Calculated properties

formula	space group	system	functional	remark	result	expt.
K₂CuGa₃Se₆	C2/c	-	HSEsol	-	mean atomic volume 25.7 Å³/atom	volume = 26.18 Å³/atom (293 K, diffraction)
forsterite (Mg2SiO4)	Pnma	on the r2SCAN structure	r2SCAN with spin-orbit coupling	-	theoretical direct band gap 5.66 eV	band gap = 8.8 eV (forsterite, 298 K, approximate value)
BeAlSiO4(OH)	P21/c	-	r2SCAN0	-	theoretical direct band gap 9.00 eV	-
Rh₂VSn	I4/mmm	-	AM05	-	formation enthalpy -0.43 eV per atom	-
Tl	P63/mmc	-	r2SCAN+D3	-	B0 35 GPa	bulk modulus = 35.9 GPa (298 K, isothermal)
orthorhombic caesium lead bromide	Pnma	-	revPBE	of the electrons alone, at long wavelengths	refractive index (RI) 2.00; birefringence 0.0112	-
orthorhombic calcium silicon nitride	-	-	r2SCAN0	-	formation enthalpy -1.46 eV per atom	-
AlB2-type chromium diboride	-	-	r2SCAN+D3	-	m_spin(Cr) 1.85 μ_B	ordered moment = 0.5 μB (hexagonal C32 (AlB2-type), single crystal, for Cr, neutron scattering)
YCl3	C2/m	-	revTPSS	-	theoretical direct band gap 5.32 eV	-
orthorhombic ZnSb	Pbca	-	PBE+D3	-	mean atomic volume 23.9 Å³/atom	volume = 24.41 Å³/atom (diffraction)
KInSe₂	C2/c	on the r2SCAN+rVV10 structure	G0W0@PBE	-	theoretical direct band gap 2.87 eV	KInSe2 (C2/c): optical gap = 2.71 eV (at an unstated temperature, from a Tauc plot of absorption, on a film)
CaZn₂N₂	P3̄m1	on the r2SCAN structure	an optimally tuned hybrid with spin-orbit coupling	-	theoretical band-gap energy 1.82 eV	band gap = 1.9 eV (crystalline CaZn2N2, powder, 300 K, optical absorption)
CsCl-type zirconium cobalt	-	-	HSEsol	-	formation enthalpy -0.41 eV per atom	formation enthalpy = -71.6 kJ/mol, or -0.371 eV/atom (298 K, direct synthesis calorimetry)
Na₂In₂GeS₆	Cc	-	vdW-DF3-opt2	-	mean atomic volume 25.1 Å³/atom	volume = 25.07 Å³/atom (293 K, diffraction)
tetragonal caesium superoxide	-	-	BLYP	-	net magnetic moment μ 0.33 μB per atom	-
AlB2-type hafnium diboride	-	-	optB86b-vdW	-	mean atomic volume 9.9 Å³/atom	volume = 9.90 Å³/atom (diffraction)